crystal, space group, case, functional, remark, result, measured
ilmenite-type sodium bismuthate(V), -, -, HSE06+D3, -, average volume per atom 13.7 Å³/atom, volume 14.31 Å³/atom (diffraction)
Cs1 Ho1 Te3 Zn1, No. 63, -, rev-vdW-DF2, -, unit-cell parameter a 4.372 Å; length of lattice vector b 16.721 Å; c 11.564 Å, "a = 4.376, b = 16.721, c = 11.582 Å (153 K, X-ray diffraction, on the paper's own axes)"
1T-zirconium(IV) sulfide, -, -, BLYP, it relaxed far from the starting structure, ΔE_f -1.66 eV atom⁻¹, formation enthalpy -135.3 kcal/mol (298 K)
perovskite KCuF3, I4/mcm, -, MS2, -, spin moment per Cu atom 0.74 μB, "ordered moment 0.49 μB (for Cu, neutron diffraction)"
PrH2, Fm-3m, -, OFR2, -, average volume per atom 13.9 Å³/atom, volume 13.99 Å³/atom (diffraction)
spinel zinc thiochromite, -, -, r2SCAN+D4, -, stiffness matrix element C33 148 GPa; stiffness matrix element C44 56.5 GPa; stiffness matrix element C66 56.5 GPa, -
chalcopyrite zinc tin phosphide, No. 122, on the r2SCAN structure, r2SCAN with independent particles and r2SCAN's gap, -, high-frequency dielectric constant 10.8, "electronic permittivity 8.08 (chalcopyrite, 300 K)"
Dy-211 (BaDy₂CuO₅), -, -, r2SCANh, -, unit-cell parameter a 12.121 Å; length of lattice vector b 5.645 Å; c 7.127 Å, "a = 12.206, b = 5.673, c = 7.136 Å (diffraction, on the paper's own axes)"